Computed values

| formula | space group | case | theory | remark | result | expt. |
|---|---|---|---|---|---|---|
| Al4AsSb3 | P-4m2 | -1% uniaxial strain along [100] | RS-DDH | - | theoretical band gap 1.34 eV | - |
| In4Se3S | R3m | +2% biaxial strain in the (0001) plane | HSE06+D3(BJ) | without LO-TO splitting | top optical phonon 263 cm-1 | - |
| CdBe4S2Se3 | Imm2 | - | GGA-PBEsol | - | lowest optical phonon at the zone centre (negative if imaginary) 48.73 cm⁻¹ | - |
| ordered Zn0.625Hg0.375S | P3m1 | - | Stillinger-Weber (force field) | - | lowest optical phonon at the zone centre (negative if imaginary) 22.63 cm⁻¹ | - |
| β-molybdenum digermanide | I4/mmm | - | DFT-LDA | - | volume 14.5 Å³/atom | MoGe2 (Pnma): volume = 15.65 Å³/atom (diffraction) |
| In5PAs3Sb | R3m | - | r2SCAN0 | - | theoretical smallest direct gap 0.584 eV | - |
| ordered Mg0.8Cd0.2S | I-4m2 | - | PET-OMAD-S (machine-learned potential) | - | energy of formation -1.26 eV/atom | - |
| KSrRhF6 | P312 | - | RS-DDH | - | theoretical band gap 7.35 eV | - |
| MgZn5TeSSe4 | Cm | - | MACE-MPA-0+D3(BJ) (machine-learned potential) | - | transverse speed of sound in a polycrystal 2.116 km/s; elastic Debye temperature 246.0 K | - |
| Cs2ThI2Br4 | C2/m | - | r²SCAN | - | mean electronic relative permittivity 3.148; long-wavelength refractive index (mean over directions) 1.774 | - |
| YCuNiGe2 | I-4m2 | - | GGA-PBEsol | - | bulk modulus 124 GPa | - |
| PtB (platinum monoboride) | I4_1/amd | constrained to the NiB lattice | GGA-PBEsol | - | resistivity from phonons at 300 K (in the basal plane) 11.39 μΩ cm; resistivity from phonons at 300 K (along c) 28.59 μΩ cm; electron-phonon coupling constant λ 0.479; electrons' mean free path at 300 K 7.907 nm | - |